Simulation summary

crystal & symmetry & system & functional & remark & result & measured \\
\hline
PbSn & P4/mmm & SL with (m, n) = (1, 1) & GGA-PBEsol & - & Drude plasma energy ħω_p averaged over directions 9.299 eV; intraband plasma frequency ω_p (E ∥ ab) 9.519 eV; c-axis Drude plasma frequency 8.840 eV; directionally averaged resistivity–mean free path product 8.096 10⁻¹⁶ Ω m²; basal-plane ρλ 7.791 10⁻¹⁶ Ω m²; product of resistivity and electron mean free path along the c direction 8.783 10⁻¹⁶ Ω m² & - \\
NiCoGeSi & Pm & SL with (m, n) = (1, 1) & rSCAN & - & mean density of states in a window of roughly ±0.4 eV centred on E_F 0.382 states/eV per atom & - \\
CsKAl2F8 & P-4m2 & 2 + 2 superlattice & rSCAN & doubtful: it includes the strain energy of another functional's geometry & E_form -3.5 eV per atom & - \\
GaSe (gallium selenide) & - & free-standing 2D crystal, bilayer, 180° twist, Se above a hollow site & LAK & - & ionization potential (IP) 5.7 eV & - \\
CoI2 (cobalt(II) iodide) & - & free-standing 2D crystal, parallel bilayer, I-on-I stacking & rev-vdW-DF2 & - & vacuum work function 4.8 eV & - \\
CuNi2Co & P3m1 & - & PET-OMat-S (machine-learned potential) & - & bulk modulus K 187 GPa & - \\
CuAu-ordered Ga2AsP & - & SL with (m, n) = (1, 1) & GFN1-xTB (tight binding) & - & θ_D^el 319.8 K & - \\
Hf2LaKO6 & Pmm2 & - & HSE & - & computed E_g 5.2 eV & - \\
Ta3Sn & Pm-3n & - & DFT-LDA & - & volume 18 A^3/atom & volume 18.36 Å³/atom (diffraction) \\
RuTiBa2O6 & P4/mmm & - & GGA-PBE & - & crystallographic density D_x 6.576 g/cm^3; mean nearest-neighbor separation 2.174 Å; lattice constant a 4.024 Å; c-axis lattice parameter 8.103 Å; mean separation ⟨d⟩ between barium and its 12 closest neighbors 2.852 Å & - \\
NbTaSrLi2O7 & P4/mmm & SL with (m, n) = (2, 2) & SevenNet-l3i5 (machine-learned potential) & - & E_form -2.7 eV per atom & - \\
GaS (gallium(II) sulfide) & - & free-standing 2D crystal, two monolayers stacked with a 180° twist, sulfur above sulfur & HSEsol & - & ionization potential (IP) 6.6 eV & - \\